| crystal | space group | system | method | remark | ionization potential [eV] | experiment |
|---|---|---|---|---|---|---|
| ScAl5N6 (010) surface | C2/m | 8.8 Å film | HSE06 hybrid DFT | - | 5.45 | - |
| LaSi2NbO8 (100) surface | I-4m2 | 6.9 Å film | WC | - | 7.15 | - |
| B2Te5 (100) surface | I4/m | 7.6 Å film | HSE06 hybrid DFT | - | 5.38 | - |
| cubic ZnSe (110) surface | - | 8.0 Å film | HSE06 hybrid DFT | - | 6.33 | ionisation energy = 6.82 eV ((110) face, photothreshold) |
| In2Ga2AlSb5 (11-20) surface | R3m | 9.0 Å film | BLYP | - | 4.23 | - |
| BaSrHfZrO6 (100) surface | I-4 | 8.8 Å film | revTPSS | - | 5.74 | - |
| HfZrSn2S8 | Pm | sheet, 2 layers | r2SCAN+D3(BJ) | - | 6.92 | - |
| GePtS2Se2 | - | sheet | DFT (PBEsol) | - | 5.90 | - |
| rutile SnO2 (110) surface | - | 13.5 Å film | DFT-LDA | - | 7.84 | SnO2 (P42/mnm): ionisation energy = 7.9 eV (valence band maximum relative to vacuum) |
| NaLiSb2Se4 (010) surface | Cm | 5.7 Å film | HSE06@PBE | - | 5.17 | - |
| SnS2 | - | sheet | RPBE+D3 | - | 6.77 | - |
| Mg3Zn2O5 | C2/m | (100) surface, 17.3 Å film | r2SCAN meta-GGA | - | 5.02 | - |
| ZrSn2S6 | C2/m | sheet, 2 layers | r2SCAN+D3(BJ) | - | 6.94 | - |
| zincblende InP (110) surface | - | 12.5 Å film | DFT (PBEsol) | - | 5.19 | ionisation energy = 5.69 eV ((110) face, photoelectric threshold) |
| Ga2AlN3 (010) surface | Imm2 | 9.5 Å film | PBE+D3(BJ) | - | 5.86 | - |
| In2Si2O7 | C2/m | (110) surface, 5.2 Å film | HSE06@PBE | - | 8.66 | - |
| SiP2 | Pbam | sheet, 1 layer | vdW-DF2 | - | 5.53 | - |
| In2AlPAs2 (11-20) surface | P3m1 | 4.2 Å film | DFT (PBE) | - | 5.39 | - |
| PtSnSe (001) surface | P213 | 12.7 Å film | HSE06 hybrid DFT | - | 5.49 | - |
| 2H-ScCuO2 (11-20) surface | - | 8.1 Å film | HSE06 hybrid DFT | - | 4.91 | - |
| AlBiO3 | R-3 | (11-20) surface, 7.6 Å film | DFT (PBEsol) | - | 5.95 | - |
| InSb3Te6 | Cm | sheet, 2 layers | r2SCAN+D3(BJ) | doubtful | 5.10 | - |
| InGaNAs | - | (11-20) film, about 7 Å thick (on the ordered crystal's own axes), with Sb for the outermost As | HSE06 hybrid DFT | - | 4.78 | - |
| SnS (010) surface | Pnma | 4.0 Å film | HSE06@PBE | - | 5.55 | SnS (Pnma): ionisation energy = 4.71 eV (single crystal, 300 K, XPS) |